Simulation summary

Q: What does HSE06+SOC give for n-type conduction in HgSnSe [#156]?
A: The Seebeck coefficient S at room temperature and doping concentration 1e+18 cm⁻³ is -16 uV/K, the Seebeck coefficient S at room temperature and doping concentration 1e+19 cm⁻³ is -17 uV/K, the Seebeck coefficient S at room temperature and doping concentration 1e+20 cm⁻³ is -23 uV/K and the Seebeck coefficient S at room temperature and doping concentration 1e+21 cm⁻³ is -33 uV/K.

Q: What does r2SCAN+U and HSE06 give for PbSb2O6-type MnSb2O6?
A: The high-frequency dielectric constant is 3.68, the ionic permittivity is 7.00, the RI is 1.92, the n_max − n_min is 0.163, the sub-gap reflectivity R is 0.099 and the electronic part of the polarisability (α_el) is 12.4 Å³ per formula unit.

Task: estimate the r2SCAN+rVV10 result for HfGeTe [#129].
Answer: cell volume per atom 21.1 A^3/atom
When it is measured, the volume is 21.22 Å³/atom (diffraction).

Q: What does r2SCAN+U give for Sr2NiRhO6 [#87] (remark: without LO-TO splitting)?
A: The highest optical phonon frequency at Γ is 693 cm-1.